SnPSe3 (P2_1/c) by PBE => unit cell dimension a 6.959 angstrom, unit cell dimension b 7.867 angstrom, c 12.03 angstrom, density ρ 4.715 g/cm^3, average distance from each atom to its closest neighbor 2.355 angstrom, cell angle beta (conventional cell) 124.2 deg; vs lab value: a = 6.808, b = 7.682, c = 11.667 Å (single crystal, 293 K, single-crystal X-ray diffraction, on the paper's own axes), density 5.056 g/cm³ (single crystal, calculated from X-ray cell)
perovskite KMgF3 by HSE06@PBE => computed energy gap 9.56 eV
LaTiO2S (P4/mmm) by r2SCAN => average volume per atom 15.2 Å3/atom
ordered Mg0.5Zn0.5O (R3m), (0001) plane strained biaxially by +3% by rigid-ion Morse (force field) => E(ε) − E(0) 14.94 meV/atom, mean biaxial stress (tension positive) 6.538 GPa
WReS2Se2 (P-6m2) by LDA => density of electronic states g(E) within roughly 0.2 eV on either side of the Fermi level 0.378 states/eV per atom
LaAlO3 (Imma) by r2SCAN => average volume per atom 10.9 Å3/atom; vs lab value: LaAlO3 (Pm-3m): volume 11.08 Å³/atom (diffraction)
BaCaNb2O6 (P4/mmm), -0.75% biaxial strain in the (110) plane by PET-OMat-S (machine-learned potential) => average volume per atom 13.7 Å3/atom
Sr2ZrRuO6 (I4/m), uniaxially strained by +2.4% along [001], zero transverse strain by PBEsol => net magnetic moment μ 0.20 μB/atom
ZrS2 (Fm-3m) by GFN1-xTB (tight binding) => average volume per atom 20.4 Å3/atom
TaMoC2 (P4/mmm) by PET-MAD-S 1.6 (machine-learned potential) => formation energy from the elements -0.31 eV/atom
PtSn4 (Ccce) by PBEsol => average volume per atom 24.7 Å3/atom; vs lab value: volume 23.39 Å³/atom (diffraction)
Fe3Pd4Ni2Si3 (P-3m1) by PBE (remark: doubtful: the average over energy may be far from the value at the Fermi level itself, and can even change the other way) => density of electronic states g(E) within roughly 0.4 eV on either side of the Fermi level 0.842 states/eV per atom